Calculated properties

MnP-type iron arsenide (-1.5% (001) biaxial strain) was studied in PBEsol, where its maximum spin magnetic moment on a single atom equals 0.837 Bohr magnetons and its mean in-plane normal stress in the tension-positive convention equals -4.897 GPa. Measurements on unstrained FeAs (MnP type, Pnma) find an ordered moment of 0.5 μB (for Fe, double helix magnetic order). MnBi2Se2Te2 in R3m (+2% biaxial strain in the (0001) plane, other dimensions held) was studied in PBE+D3(BJ), where its maximum spin magnetic moment on a single atom equals 4.241 Bohr magnetons, its energy difference ΔE with respect to the unstrained lattice equals 6.948 meV atom⁻¹ and its mean in-plane normal stress in the tension-positive convention equals 1.976 GPa. the Eu-Ga compound EuGa₄ in I4/mmm, no. 139 (+1.5% (001) biaxial strain) was studied in LDA (VWN), where its maximum spin magnetic moment on a single atom equals 6.742 Bohr magnetons. Within B3LYP, KCrS2 in R-3m is found to have a maximum spin magnetic moment on a single atom of 2.902 Bohr magnetons. Experimentally, it has an ordered moment of 3.04 μB (for Cr, by neutron scattering). alpha-manganese sulfide in Fm3̄m, no. 225 was studied in PBE (remark: not the ground state), where its maximum spin magnetic moment on a single atom equals 4.130 Bohr magnetons, its transverse acoustic velocity vT in polycrystalline form equals 3.054 km/s and its ΘD (elastic) equals 392.2 K. As measured, it has an ordered moment of 5 μB (α, for Mn, low temperature, neutron diffraction) and a Debye temperature of 419 K (NaCl type, from elastic constants). the Sc-Co-In compound Sc₅Co₂In₄ in Pbam, no. 55 was studied in PBE, where its maximum spin magnetic moment on a single atom equals 0.000 Bohr magnetons. Cr₃FeO₆ (chromium iron oxide) in R3, no. 146 (-3% (0001) biaxial strain) was studied in PBE, where its maximum spin magnetic moment on a single atom equals 3.739 Bohr magnetons and its mean in-plane normal stress in the tension-positive convention equals -8.313 GPa. cubic lanthanum ferrite (under 6 GPa) was studied in PBE (remark: doubtful), where its maximum spin magnetic moment on a single atom equals 2.389 Bohr magnetons. As measured, LaFeO3 (Pnma) at ambient pressure has an ordered moment of 4.6 μB (for Fe). Within PBEsol, rhodochrosite (manganese carbonate) in R3̄c, no. 167 (uniaxially strained by +1% along [112̄0]) is found to have a maximum spin magnetic moment on a single atom of 4.123 Bohr magnetons, an energy difference ΔE with respect to the unstrained lattice of 0.387 meV atom⁻¹ and a uniaxial tensile stress (negative in compression) of 1.353 GPa. Experimentally, unstrained MnCO3 (calcite, R-3c) has an ordered moment of 5 μB (for Mn). Within r2SCAN, Sr6VMn3O14 in Amm2 is found to have a maximum spin magnetic moment on a single atom of 3.140 Bohr magnetons. CuNiF₃ (copper nickel fluoride) in R3̄c, no. 167 was studied in r2SCAN, where its maximum spin magnetic moment on a single atom equals 1.720 Bohr magnetons. Within r2SCAN, CoTa₂O₆ (cobalt tantalate) in P4₂/mnm, no. 136 (magnetic moments reversed on every other (001) plane) is found to have a maximum spin magnetic moment on a single atom of 2.687 Bohr magnetons and a relative energy (reference: run with ferromagnetic initial moments) of 1.42 meV per Co atom. rutile MoO2 in P42/mnm was studied in HSE06, where its maximum spin magnetic moment on a single atom equals 1.201 Bohr magnetons. TlGe3VO9 in P-6c2 was studied in PBE+U, where its maximum spin magnetic moment on a single atom equals 0.000 Bohr magnetons. BaSrMn₂O₆ (barium strontium manganese oxide) in P6̄m2, no. 187 (FM ordering) was studied in PBEsol+U, where its maximum spin magnetic moment on a single atom equals 2.958 Bohr magnetons. PbMnCl6 in Pmma was studied in rVV10, where its maximum spin magnetic moment on a single atom equals 3.590 Bohr magnetons. Within r2SCAN, hexagonal gadolinium oxide is found to have a maximum spin magnetic moment on a single atom of 6.750 Bohr magnetons. Within HSE06, In₂FeF₄ (indium iron fluoride) in I4/mmm, no. 139 is found to have a maximum spin magnetic moment on a single atom of 3.521 Bohr magnetons. InFe₃O₆ (indium iron oxide) in R3, no. 146 (-1.5% (0001) biaxial strain) was studied in LDA, where its maximum spin magnetic moment on a single atom equals 3.719 Bohr magnetons. Within PBE+U, CsCoHfF₇ (cesium cobalt hafnium fluoride) in Cmcm, no. 63 is found to have a maximum spin magnetic moment on a single atom of 2.810 Bohr magnetons. Within r2SCAN, BaPbCrNbO₆ in F4̄3m, no. 216 is found to have a maximum spin magnetic moment on a single atom of 2.749 Bohr magnetons. Within PBE+U, CrMn3O8 in P63mc is found to have a maximum spin magnetic moment on a single atom of 3.200 Bohr magnetons. Within PBE, BaMnAsBi in I4̄m2, no. 119 (using the BaMnSbBi cell parameters) is found to have a maximum spin magnetic moment on a single atom of 3.833 Bohr magnetons. Within r2SCAN, KMnSe2O8 in P-1 is found to have a maximum spin magnetic moment on a single atom of 3.770 Bohr magnetons. Within vdW-DF-cx, the Na-Mn-Bi compound NaMnBi in P4/nmm, no. 129 (-0.75% (110) biaxial strain) is found to have a maximum spin magnetic moment on a single atom of 4.150 Bohr magnetons. When unstrained NaMnBi (P4/nmm) is measured, the ordered moment is 4.5 μB (for Mn, give or take 0.1, at 16 K, by neutron diffraction). Ti₃VO₈ (titanium vanadium oxide) in Cm, no. 8 (-1.5% (001) biaxial strain) was studied in PBE, where its maximum spin magnetic moment on a single atom equals 0.875 Bohr magnetons, its energy difference ΔE with respect to the unstrained lattice equals 5.425 meV atom⁻¹ and its mean in-plane normal stress in the tension-positive convention equals -4.487 GPa. Ba2SrV2O6 in I4/mmm was studied in PBE+U, where its maximum spin magnetic moment on a single atom equals 1.870 Bohr magnetons. BaCrFeO₄ (barium chromium iron oxide) in Cm, no. 8 was studied in r2SCAN, where its maximum spin magnetic moment on a single atom equals 3.860 Bohr magnetons. LiNiRhF₆ (lithium nickel rhodium fluoride) in P4₂nm, no. 102 was studied in r2SCAN, where its maximum spin magnetic moment on a single atom equals 1.760 Bohr magnetons. ZrVCl₆ (zirconium vanadium chloride) in Fm3̄m, no. 225 (using the ZrTaCl₆ cell parameters) was studied in PBE, where its maximum spin magnetic moment on a single atom equals 2.621 Bohr magnetons. Within PBE, shandite-type Co₃Sn₂S₂ (-0.5% (0001) biaxial strain) is found to have a maximum spin magnetic moment on a single atom of 0.355 Bohr magnetons, an energy difference ΔE with respect to the unstrained lattice of 0.566 meV atom⁻¹ and a mean in-plane normal stress in the tension-positive convention of -1.030 GPa. Experiment gives unstrained Co3Sn2S2 (rhombohedral shandite, R-3m) an ordered moment of 0.3 μB (for Co, earlier transport measurements as cited). Rb2Ni2Nb4O13 in C2/m was studied in r2SCAN, where its maximum spin magnetic moment on a single atom equals 1.690 Bohr magnetons.